La2TiVO6 [P21/c, No. 14] by r2SCAN+U → upper limit of the phonon spectrum 659 1/cm, average phonon frequency 318 1/cm, Debye temperature from the mean phonon frequency 611 K, widest phononic band gap 53 1/cm, zero-point energy correction 59.2 meV/atom, specific heat cv at 298 K 0.424 J g⁻¹ K⁻¹
ScSe2 [C2/m] by r²SCAN → upper limit of the phonon spectrum 302 1/cm, zone-center wavenumber νLO of the highest longitudinal mode 302 1/cm, average phonon frequency 157 1/cm, Debye temperature from the mean phonon frequency 301 K, widest phononic band gap 0 1/cm, zero-point energy correction 29.1 meV/atom
BeSe [P42/mnm] by r²SCAN → upper limit of the phonon spectrum 610 1/cm, zone-center wavenumber νLO of the highest longitudinal mode 610 1/cm, average phonon frequency 315 1/cm, Debye temperature from the mean phonon frequency 605 K, widest phononic band gap 130 1/cm, zero-point energy correction 58.6 meV/atom
CaScO(BO3) [Pnma, No. 62] by r²SCAN → upper limit of the phonon spectrum 1373 1/cm, zone-center wavenumber νLO of the highest longitudinal mode 1373 1/cm, average phonon frequency 469 1/cm, Debye temperature from the mean phonon frequency 899 K, widest phononic band gap 276 1/cm, zero-point energy correction 87.2 meV/atom
LaCuO3 [R-3c, No. 167] by r²SCAN → upper limit of the phonon spectrum 606 1/cm, average phonon frequency 301 1/cm, Debye temperature from the mean phonon frequency 578 K, widest phononic band gap 0 1/cm, zero-point energy correction 56.0 meV/atom, specific heat cv at 298 K 0.409 J g⁻¹ K⁻¹
AgBi2F12 [P-1] by r2SCAN+rVV10 → upper limit of the phonon spectrum 611 1/cm, zone-center wavenumber νLO of the highest longitudinal mode 611 1/cm, average phonon frequency 257 1/cm, Debye temperature from the mean phonon frequency 493 K, widest phononic band gap 27 1/cm, zero-point energy correction 47.8 meV/atom
Cu2ZnTiS4 [I-42m] by r²SCAN → upper limit of the phonon spectrum 440 1/cm, zone-center wavenumber νLO of the highest longitudinal mode 440 1/cm, average phonon frequency 212 1/cm, Debye temperature from the mean phonon frequency 406 K, widest phononic band gap 73 1/cm, zero-point energy correction 39.4 meV/atom
NaBaIrH6 [F-43m] by r²SCAN → upper limit of the phonon spectrum 2038 1/cm, average phonon frequency 774 1/cm, Debye temperature from the mean phonon frequency 1486 K, widest phononic band gap 689 1/cm, zero-point energy correction 144.0 meV/atom, specific heat cv at 298 K 0.317 J g⁻¹ K⁻¹
Zn2(BO3)(OH) [P21, No. 4] by r²SCAN → upper limit of the phonon spectrum 3554 1/cm, zone-center wavenumber νLO of the highest longitudinal mode 3554 1/cm, average phonon frequency 617 1/cm, Debye temperature from the mean phonon frequency 1183 K, widest phononic band gap 2115 1/cm, zero-point energy correction 114.7 meV/atom
Sr3Lu4O9 [R3] by r²SCAN → upper limit of the phonon spectrum 676 1/cm, zone-center wavenumber νLO of the highest longitudinal mode 676 1/cm, average phonon frequency 273 1/cm, Debye temperature from the mean phonon frequency 525 K, widest phononic band gap 23 1/cm, zero-point energy correction 50.9 meV/atom
Sr2Bi2Te5 [P-3m1, No. 164] by r2SCAN+rVV10 → upper limit of the phonon spectrum 174 1/cm, zone-center wavenumber νLO of the highest longitudinal mode 174 1/cm, average phonon frequency 90 1/cm, Debye temperature from the mean phonon frequency 172 K, widest phononic band gap 0 1/cm, zero-point energy correction 16.7 meV/atom
Lu(SeO3)Cl [Pnma] by r²SCAN → upper limit of the phonon spectrum 908 1/cm, zone-center wavenumber νLO of the highest longitudinal mode 908 1/cm, average phonon frequency 308 1/cm, Debye temperature from the mean phonon frequency 591 K, widest phononic band gap 95 1/cm, zero-point energy correction 57.3 meV/atom
MnInHfS3 [Cmcm, No. 63] by r²SCAN → upper limit of the phonon spectrum 365 1/cm, average phonon frequency 173 1/cm, Debye temperature from the mean phonon frequency 333 K, widest phononic band gap 57 1/cm, zero-point energy correction 32.3 meV/atom, specific heat cv at 298 K 0.312 J g⁻¹ K⁻¹
NaClO4·2H2O [P-1, No. 2] by r2SCAN+rVV10 → upper limit of the phonon spectrum 3767 1/cm, zone-center wavenumber νLO of the highest longitudinal mode 3767 1/cm, average phonon frequency 847 1/cm, Debye temperature from the mean phonon frequency 1624 K, widest phononic band gap 1924 1/cm, zero-point energy correction 157.5 meV/atom
CsAgPSe3 [P21/c, No. 14] by r2SCAN+rVV10 → upper limit of the phonon spectrum 467 1/cm, zone-center wavenumber νLO of the highest longitudinal mode 463 1/cm, average phonon frequency 152 1/cm, Debye temperature from the mean phonon frequency 291 K, widest phononic band gap 129 1/cm, zero-point energy correction 28.2 meV/atom
SrCu2Ge2 [I4/mmm] by r²SCAN → upper limit of the phonon spectrum 210 1/cm, average phonon frequency 140 1/cm, Debye temperature from the mean phonon frequency 268 K, widest phononic band gap 7 1/cm, zero-point energy correction 26.0 meV/atom, specific heat cv at 298 K 0.332 J g⁻¹ K⁻¹
MgHfN2 [R-3m, No. 166] by r²SCAN → upper limit of the phonon spectrum 687 1/cm, zone-center wavenumber νLO of the highest longitudinal mode 675 1/cm, average phonon frequency 364 1/cm, Debye temperature from the mean phonon frequency 699 K, widest phononic band gap 0 1/cm, zero-point energy correction 67.8 meV/atom
Mg2Al4Si5O18 [Cccm, No. 66] by r²SCAN → upper limit of the phonon spectrum 1240 1/cm, zone-center wavenumber νLO of the highest longitudinal mode 1240 1/cm, average phonon frequency 518 1/cm, Debye temperature from the mean phonon frequency 994 K, widest phononic band gap 69 1/cm, zero-point energy correction 96.4 meV/atom
AgNiCo3O8 [C2/m] by r2SCAN+U (remark: has imaginary modes; may be too low, without LO-TO splitting) → upper limit of the phonon spectrum 653 1/cm
In2ZrS3 [P21/m, No. 11] by r2SCAN+rVV10 (remark: may be too low, without LO-TO splitting) → upper limit of the phonon spectrum 328 1/cm
CsIn3O5 [Pnma] by r²SCAN → upper limit of the phonon spectrum 639 1/cm, average phonon frequency 283 1/cm, Debye temperature from the mean phonon frequency 543 K, widest phononic band gap 0 1/cm, zero-point energy correction 52.6 meV/atom, specific heat cv at 298 K 0.334 J g⁻¹ K⁻¹
BaSc2(P2O7)2 [P-1] by r²SCAN → upper limit of the phonon spectrum 1271 1/cm, zone-center wavenumber νLO of the highest longitudinal mode 1271 1/cm, average phonon frequency 499 1/cm, Debye temperature from the mean phonon frequency 958 K, widest phononic band gap 150 1/cm, zero-point energy correction 92.8 meV/atom
Ca4BiPO [I4mm, No. 107] by r²SCAN → upper limit of the phonon spectrum 450 1/cm, zone-center wavenumber νLO of the highest longitudinal mode 418 1/cm, average phonon frequency 190 1/cm, Debye temperature from the mean phonon frequency 364 K, widest phononic band gap 10 1/cm, zero-point energy correction 35.3 meV/atom
V2AlC MAX phase [P63/mmc, No. 194] by r²SCAN → upper limit of the phonon spectrum 726 1/cm, average phonon frequency 377 1/cm, Debye temperature from the mean phonon frequency 723 K, widest phononic band gap 243 1/cm, zero-point energy correction 70.1 meV/atom, specific heat cv at 298 K 0.534 J g⁻¹ K⁻¹; vs lab value: Debye temperature 658 K (polycrystal, calorimetric, low-temperature heat capacity)
KAlF4 [P21/m, No. 11] by r²SCAN → upper limit of the phonon spectrum 787 1/cm, zone-center wavenumber νLO of the highest longitudinal mode 786 1/cm, average phonon frequency 315 1/cm, Debye temperature from the mean phonon frequency 603 K, widest phononic band gap 8 1/cm, zero-point energy correction 58.5 meV/atom
CsCeCuS3 [Cmcm, No. 63] by r2SCAN+rVV10 → upper limit of the phonon spectrum 333 1/cm, zone-center wavenumber νLO of the highest longitudinal mode 333 1/cm, average phonon frequency 166 1/cm, Debye temperature from the mean phonon frequency 319 K, widest phononic band gap 40 1/cm, zero-point energy correction 31.0 meV/atom
RbIn(SeO4)2 [R-3] by r²SCAN → upper limit of the phonon spectrum 968 1/cm, average phonon frequency 371 1/cm, Debye temperature from the mean phonon frequency 712 K, widest phononic band gap 327 1/cm, zero-point energy correction 69.1 meV/atom, specific heat cv at 298 K 0.458 J g⁻¹ K⁻¹
ordered Mg0.5Zn0.5Se [Pna21, No. 33] by r2SCAN+rVV10 → upper limit of the phonon spectrum 326 1/cm, zone-center wavenumber νLO of the highest longitudinal mode 326 1/cm, average phonon frequency 173 1/cm, Debye temperature from the mean phonon frequency 332 K, widest phononic band gap 47 1/cm, zero-point energy correction 32.2 meV/atom
AgNiAuF6 [P-31c, No. 163] by r2SCAN+U → upper limit of the phonon spectrum 420 1/cm, average phonon frequency 225 1/cm, Debye temperature from the mean phonon frequency 431 K, widest phononic band gap 42 1/cm, zero-point energy correction 41.8 meV/atom, specific heat cv at 298 K 0.418 J g⁻¹ K⁻¹
stannite Cu2MgSnSe4 by r²SCAN (remark: may be too low, without LO-TO splitting) → upper limit of the phonon spectrum 302 1/cm
PtAlCrO6 [P42nm, No. 102] by r²SCAN (remark: may be too low, without LO-TO splitting) → upper limit of the phonon spectrum 782 1/cm
TiGeSi [C2/c, No. 15] by r²SCAN → upper limit of the phonon spectrum 380 1/cm, average phonon frequency 230 1/cm, Debye temperature from the mean phonon frequency 441 K, widest phononic band gap 0 1/cm, zero-point energy correction 42.7 meV/atom, specific heat cv at 298 K 0.451 J g⁻¹ K⁻¹